Simulation summary

Formula	Space group	Case	Theory	Remark	Result	experimental value
Fe2Co2PdNi3	Pmm2	-	EAM (force field)	-	lowest optical phonon at the zone centre (negative if imaginary) 121.6 cm⁻¹	-
FeAlO3	#155	P = 6 GPa	rigid-ion Morse (force field)	-	lowest optical phonon at the zone centre (negative if imaginary) 235.7 cm⁻¹	-
Ge3N4	I-43d	-	PET-OMAD-S (machine-learned potential)	-	lowest optical phonon at the zone centre (negative if imaginary) 141.2 cm⁻¹	-
MgS	F-43m	+1.5% uniaxial strain along [111], other dimensions held	r2SCAN	-	lowest optical phonon at the zone centre (negative if imaginary) 327.7 cm⁻¹	-
ordered Sr0.5Ca0.5ZrO3	#65	-	PBE	-	lowest optical phonon at the zone centre (negative if imaginary) -114.0 cm⁻¹	-
ordered AlP0.5Sb0.5	#115	-	PBEsol+D3(BJ)	-	lowest optical phonon at the zone centre (negative if imaginary) 85.46 cm⁻¹	-
ordered Cd0.25Hg0.25Zn0.5S	#156	(0001) biaxial strain, ε = +1.2%	Stillinger-Weber (force field)	-	lowest optical phonon at the zone centre (negative if imaginary) 46.67 cm⁻¹	-
ordered AlTe0.5Se0.25S0.25	#156	-	PET-OMat-S+D3(BJ) (machine-learned potential)	-	lowest optical phonon at the zone centre (negative if imaginary) 22.36 cm⁻¹	-
ordered Mg0.2Cd0.2Hg0.6S	#44	-	PET-OMat-S (machine-learned potential)	-	lowest optical phonon at the zone centre (negative if imaginary) 25.76 cm⁻¹	-
WMoS2Se2	-	sheet, +2.25% biaxial strain in its plane	PBEsol	-	lowest optical phonon at the zone centre (negative if imaginary) 111.0 cm⁻¹	-
Au2GeP2	#63	keeping the Au2PbP2 lattice	r2SCAN	-	lowest optical phonon at the zone centre (negative if imaginary) -62.76 cm⁻¹	-
zinc metatitanate (ZnTiO3)	#33	+3% (001) biaxial strain, out-of-plane dimension fixed	PET-OMat-S+D3(BJ) (machine-learned potential)	-	lowest optical phonon at the zone centre (negative if imaginary) 63.67 cm⁻¹	-
alpha′-Ag3In	-	-	PBE	-	lowest optical phonon at the zone centre (negative if imaginary) 84.56 cm⁻¹	-
antimony sulfide (Sb2S3)	#166	(0001) biaxial strain, ε = +1.5%	LDA	-	lowest optical phonon at the zone centre (negative if imaginary) 62.24 cm⁻¹	-
ordered InP0.25As0.5Sb0.25	#8	-	PET-MAD-S 1.6+D3(BJ) (machine-learned potential)	-	lowest optical phonon at the zone centre (negative if imaginary) 40.22 cm⁻¹	-
CaMnF4	#140	(001) biaxial strain, ε = -1.2%	PBE	-	lowest optical phonon at the zone centre (negative if imaginary) -68.53 cm⁻¹	-
In2Ag3Ge2	#12	-	LDA	doubtful: it relaxed to a cell whose proportions differ from the given one's by over 8%	lowest optical phonon at the zone centre (negative if imaginary) 32.80 cm⁻¹	-
GeSiO4	Cmmm	-	r2SCAN	-	lowest optical phonon at the zone centre (negative if imaginary) 194.7 cm⁻¹	-
β-Si3N4	P63/m	-2.4% biaxial strain in the (10-10) plane, other dimensions held	PBEsol	-	lowest optical phonon at the zone centre (negative if imaginary) 163.1 cm⁻¹; mean electronic relative permittivity 4.260	unstrained Si3N4 (P63/m): electronic permittivity = 4
Cd5Zn3S8	Cm	-	Stillinger-Weber (force field)	-	lowest optical phonon at the zone centre (negative if imaginary) 60.88 cm⁻¹	-
KBiO2	#99	-	revPBE+D3(BJ)	-	lowest optical phonon at the zone centre (negative if imaginary) 145.3 cm⁻¹	-
Sc3C2Br	#164	keeping the Sc3C2Cl lattice	r2SCAN	-	lowest optical phonon at the zone centre (negative if imaginary) 101.9 cm⁻¹	-
Sn5S4Te	I4/m	-	SevenNet-l3i5 (machine-learned potential)	-	lowest optical phonon at the zone centre (negative if imaginary) -85.99 cm⁻¹	-
gallium telluride (GaTe)	-	ultrathin sheet, -1.2% in-plane biaxial strain	LDA	-	lowest optical phonon at the zone centre (negative if imaginary) 44.16 cm⁻¹	-
ordered Ge0.125Si0.875C	#160	-	PET-OMAD-S (machine-learned potential)	-	lowest optical phonon at the zone centre (negative if imaginary) 93.58 cm⁻¹	-
wurtzite InAs	P63mc	-	GFN1-xTB (tight binding)	-	lowest optical phonon at the zone centre (negative if imaginary) 14.98 cm⁻¹	-
WMoO5	Amm2	-	PET-OMat-S (machine-learned potential)	-	lowest optical phonon at the zone centre (negative if imaginary) 83.24 cm⁻¹	-
ordered In0.2Ga0.8P	#82	-	GFN1-xTB (tight binding)	-	lowest optical phonon at the zone centre (negative if imaginary) 87.73 cm⁻¹	-
pyrochlore yttrium hafnate	#227	P = 8 GPa	SevenNet-0 (machine-learned potential)	-	lowest optical phonon at the zone centre (negative if imaginary) 66.80 cm⁻¹	-
copper antimony disulfide (CuSbS2)	#38	-	PET-OMAD-S (machine-learned potential)	-	lowest optical phonon at the zone centre (negative if imaginary) -79.50 cm⁻¹	-
rutile germania	#136	uniaxial strain ε = +2% along [001]	rigid-ion Morse (force field)	-	lowest optical phonon at the zone centre (negative if imaginary) 203.1 cm⁻¹	-
SnSe	-	sheet, +2.25% biaxial strain in its plane	LDA	-	lowest optical phonon at the zone centre (negative if imaginary) 47.99 cm⁻¹	-